Within PBEsol, LuYTa2O8 (P2) is found to have an effective mass of electrons of 1.74 mₑ.

Al₃Rh₂ (P-3m1) was studied in PET-OMat-S (machine-learned potential), where its volume per atom equals 15.6 Å³ per atom.

SrAg₂PbCl₆ (R-3) (at 1.5 GPa) was studied in r2SCAN, where its lattice parameter a equals 6.907 angstrom, its cell length c equals 20.06 angstrom, its ρ_calc equals 4.346 g/cm^3, its mean nearest-neighbour distance equals 2.713 angstrom, its minimum first-shell distance around Cl equals 2.676 angstrom and its longest Cl bond length in the first coordination shell equals 2.863 angstrom.

Within LDA, CaIn₂O₄ (P2₁/m) is found to have a mh* (harmonic average over directions) of 1.813 mₑ.

Within Hartree-Fock, SrCaTi₂SnO₈ (Cm) is found to have an ω_max(Γ) of the simulation cell of 750.6 cm-1.

Cd₃ZnSe₄ (Amm2) (+3.6% shear strain between [010] and [100]) was studied in Stillinger-Weber (force field) (remark: without LO-TO splitting), where its highest phonon wavenumber at q = 0 (without LO–TO splitting) equals 303 cm-1.

K2GeClBr3 (Immm) (on the lattice of Rb2GeClBr3) was studied in SCAN, where its calculated energy band gap equals 1.43 eV.

hexagonal diamond Si (P63/mmc) (+0.75% biaxial strain in the (0001) plane) was studied in PET-OMat-S (machine-learned potential) (remark: without LO-TO splitting), where its highest phonon wavenumber at q = 0 (without LO–TO splitting) equals 499 cm-1. In experiments on unstrained Si (4-layer polytype, P63/mmc), the highest zone-centre phonon is 516 cm⁻¹ (powder, Raman at room temperature).

Ta₂TiWC₂ (P3m1) was studied in rSCAN, where its calculated energy band gap equals 0.00 eV.

Within TASK, Al₅P₄As (I-4m2) (remark: doubtful) is found to have an effective mass of electrons of 0.34 mₑ.

Within HSE06, GeSn₆C (P3m1) (-1.2% biaxial strain in the (0001) plane) is found to have a calculated energy band gap of 0.00 eV.

Within r2SCAN+D3(BJ), YPSe₄ (P-1) is found to have a volume per atom of 26.9 Å³ per atom.

Within PBEsol, FrK2F3 (P-3m1) (-1.2% uniaxial strain along [0001]) is found to have a min. optical phonon freq. at Γ (imag. as negative) of 51.49 cm-1, an average high-frequency dielectric constant of 2.308, a directionally averaged long-wavelength refractive index of 1.519 and a birefringence (ne − no) of -0.037.

Within PET-OMat-S (machine-learned potential), Cu₅Ga (Cmmm) (-1% biaxial strain in the (001) plane) (remark: without LO-TO splitting) is found to have a highest phonon wavenumber at q = 0 (without LO–TO splitting) of 223 cm-1.

Within LDA, Ag2CaGeCl6 (R3) is found to have an effective mass of electrons of 1.20 mₑ.

Within AK13, BaAs (P-62m) (on the lattice of BaSb) is found to have a calculated direct band gap of 1.691 eV.

Within rVV10, Mo₃S₂SeTe₃ (Cm) (at 4 GPa) is found to have a volume per atom of 21.3 Å³ per atom.

Ni₂Si (P-62m) was studied in SevenNet-0 (machine-learned potential) (remark: doubtful: it relaxed to a cell whose proportions differ from the given one's by over 8%), where its volume per atom equals 11.2 Å³ per atom. Measurements on Ni2Si (P63/mmc) find a volume of 10.22 Å³/atom (diffraction).

Within N12, Ba₂CaMoO₆ (C2/m) (remark: without LO-TO splitting) is found to have a highest phonon wavenumber at q = 0 (without LO–TO splitting) of 780 cm-1. Experimentally, Ba2CaMoO6 (Fm-3m) has a highest zone-centre phonon of 802 cm⁻¹ (powder, Raman).

Ta₃VC₄ (Pm-3m) was studied in PBEsol, where its formation energy per atom equals -0.61 eV per atom.

Within r2SCAN+rVV10, ScGaAl₂N₄ (P-42m) (+0.5% biaxial strain in the (001) plane) is found to have an E_strained − E_unstrained of 0.347 meV atom⁻¹ and a ⟨σ∥⟩ (tension positive) of 1.060 GPa.

Within EAM (force field), AlCu (P6/mmm) (remark: without LO-TO splitting) is found to have a highest phonon wavenumber at q = 0 (without LO–TO splitting) of 377 cm-1.

Within r2SCAN, Sr4MgAsP7 (Cm) is found to have a total (electronic + ionic) dielectric constant of 16.1.

Be2Mg2SeTe3 (R3m) was studied in PBEsol, where its formation energy per atom equals -0.64 eV per atom.

SrSiTeO6 (P-6c2) was studied in PBEsol, where its formation energy per atom equals -2.22 eV per atom.

LiMgAlO3 (Imm2) was studied in r2SCAN, where its calculated energy band gap equals 6.19 eV.

Within HSE03, Hf2TiNbN4 (P2/m) is found to have a calculated energy band gap of 0.00 eV.

GaAlN₂ (P4/nmm) (+1.6% biaxial strain in the (001) plane, other dimensions held) was studied in HSE06, where its calculated energy band gap equals 3.05 eV.

AlPSiS (P3m1) (on the lattice of AlAsSiS) was studied in LDA, where its calculated energy band gap equals 0.95 eV.

B19 TiAu (+0.5% biaxial strain in the (001) plane) was studied in r2SCAN (remark: doubtful: the average over energy may be far from the value at the Fermi level itself, and can even change the other way), where its electronic density of states near the Fermi level (within about 0.2 eV) equals 0.745 states/eV per atom.

Within PBEsol, LiLa2NbO6 (P21/c) (+1% biaxial strain in the (001) plane) is found to have a min. optical phonon freq. at Γ (imag. as negative) of 62.41 cm-1, an average high-frequency dielectric constant of 5.003 and a directionally averaged long-wavelength refractive index of 2.237.

Within PBEsol+DMFT, CaNbO₃ (R3c) is found to have a maximum dynamically screened moment of a d shell in the paramagnetic state of 0.232 μB, a largest equal-time local magnetic moment of any d shell of 1.498 μB and a quasiparticle mass enhancement factor m*/mb of 1.290.